- AgGa4 in Ccce: GGA-PBEsol DOS within ~0.4 eV of E_F 0.345 states/eV per atom
- Ga₂AlP₃ in I4̄m2: PET-MAD-S 1.6 (machine-learned potential) incompressibility 79 GPa
- GaAl3P3As in R3m, +2.4% uniaxial strain along [0001], other dimensions held: GFN1-xTB (tight binding) energy difference ΔE with respect to the unstrained lattice 4.870 meV/atom, tension-positive uniaxial stress 2.924 GPa
- NiInSn in F4̄3m: PET-OMat-S (machine-learned potential) cell volume per atom 20.2 A^3/atom
- monoclinic hafnium dioxide in P2₁/c, -1.5% biaxial strain in (100), no Poisson relaxation: GGA-PBEsol (remark: doubtful) directional harmonic mean hole mass ⟨1/m_h*⟩⁻¹ 2.748 mₑ
- HfZrCrN₃ in P3m1, +0.75% uniaxial deformation along [11̄00]: PET-OMat-S (machine-learned potential) energy difference ΔE with respect to the unstrained lattice 0.675 meV/atom, tension-positive uniaxial stress 2.632 GPa
- Ti2AlC MAX phase in P63/mmc: MACE-MPA-0 (machine-learned potential) cell volume per atom 13.8 A^3/atom
- TiWSi4 in Amm2, -3.6% biaxial strain in the (001) plane: r²SCAN d_max from W to its first coordination shell 2.799 Å, (001) out-of-plane strain 5.882 %
- LiYF2I2 in R3m: PBE+rVV10L electron effective mass m* 2.77 mₑ
- GaAlN₂ in P3m1, biaxial ε_∥ = +0.75%, (112̄0) plane: GGA-PBE cell volume per atom 11.3 A^3/atom
- W₂Mo₅N₇ in P6̄m2, biaxial ε_∥ = +1%, (0001) plane: GGA-PBEsol cell volume per atom 10.1 A^3/atom
- CuAu-ordered Ga₂PAs in P4̄m2: GGA-PBEsol lattice parameter a 3.923 Å, c-axis lattice parameter 5.550 Å, D_calc 4.770 g/cm³, ⟨d_NN⟩ 2.388 Å
- WMo in Cmme, +1.6% biaxial strain in the (001) plane, other dimensions held: EAM (force field) (remark: without LO-TO splitting) highest phonon wavenumber at q = 0 (without LO–TO splitting) 260 cm-1
- LiNbO3 in C2/m: HSE06@PBE calculated direct band gap 5.613 eV [observed: LiNbO3 (R3c): smallest direct gap 3.9 eV (single crystal, 298 K, direct transition)]
- TlCr₅O₈ in Pmna: PBE+U cell volume per atom 12.0 A^3/atom
- CuBiV2O7 in C2: GGA-PBEsol cell volume per atom 13.3 A^3/atom
- CsCl-type rhodium aluminide, at 2.5 GPa: GGA-PBEsol cell volume per atom 13.0 A^3/atom
- Ge₂SSe in P2₁/m, -1.5% uniaxial deformation along [010]: DFT-LDA directional harmonic mean hole mass ⟨1/m_h*⟩⁻¹ 0.378 mₑ, energy difference ΔE with respect to the unstrained lattice 1.120 meV/atom, tension-positive uniaxial stress -1.155 GPa
- Nb3Co3GeSi2 in P-62m: GGA-PBE largest local spin magnetic moment μ_spin 0.000 Bohr magnetons
- Au₂MnSnS₄ in I4̄2m: GGA-PBEsol cell volume per atom 22.4 A^3/atom
- Li₂PbAl in P4/mmm: PET-OMAD-S (machine-learned potential) Voigt–Reuss–Hill shear modulus 18.43 GPa, Hill Young's modulus E_H 47.08 GPa, elastic stiffness coefficient c11 68.10 GPa, elastic stiffness coefficient c12 6.29 GPa, elastic stiffness coefficient c13 29.23 GPa, elastic stiffness coefficient c33 52.76 GPa
- NbVSe₄ in Cmmm: GGA-PBE (remark: not the ground state) net magnetization 0.25 μB/atom
- B2 AuCd in Pm3̄m, biaxial ε_∥ = +0.5%, (110) plane: DFT-LDA cell volume per atom 17.8 A^3/atom [observed: unstrained AuCd (Pm-3m): volume 18.30 Å³/atom (diffraction)]
- Rb₄PdPtC₄ in C2/m: GGA-PBEsol distance from rubidium to the closest atom in its first coordination shell 3.116 Å, d_max from Rb to its first coordination shell 3.859 Å
- TaSi₄C₅ in P3m1: PET-OMat-S (machine-learned potential) (remark: without LO-TO splitting) highest phonon wavenumber at q = 0 (without LO–TO splitting) 842 cm-1
- 33R-silicon carbide in R3m, -1.5% uniaxial deformation along [112̄0]: GFN1-xTB (tight binding) electron effective mass m* 0.57 mₑ [observed: unstrained SiC (α, wurtzite, P63mc): electron mass 0.6 m_e]
- calcite-type indium orthoborate: HSE06@PBE calculated direct band gap 5.187 eV
- SnMoO₅ in Amm2, at 5 GPa: DFT-LDA (remark: doubtful) DOS within ~0.2 eV of E_F 0.159 states/eV per atom
- PbSi₅C₆ in P3m1: GGA-PBE lattice parameter a 3.195 Å, c-axis lattice parameter 15.88 Å, D_calc 4.964 g/cm³, ⟨d_NN⟩ 1.912 Å, distance from lead to the closest atom in its first coordination shell 2.139 Å, d_max from Pb to its first coordination shell 2.315 Å
- Zr₂VRu₃Si₃ in Amm2, -4.5% uniaxial deformation along [100]: GGA-PBEsol (remark: doubtful) largest local spin magnetic moment μ_spin 0.304 Bohr magnetons
- MnS (manganese monosulfide) in Cmc2₁, -0.75% uniaxial deformation along [100]: GGA-PBEsol largest local spin magnetic moment μ_spin 3.769 Bohr magnetons, energy difference ΔE with respect to the unstrained lattice 0.240 meV/atom, tension-positive uniaxial stress -0.432 GPa [observed: unstrained MnS (α, Fm-3m): ordered moment 5 μB (for Mn, 4.2 K)]
- M'-yttrium tantalate in P2/c, biaxial ε_∥ = +2.4%, (001) plane: GGA-PBEsol cell volume per atom 12.5 A^3/atom [observed: unstrained YTaO4 (P2/c): volume 12.22 Å³/atom (diffraction)]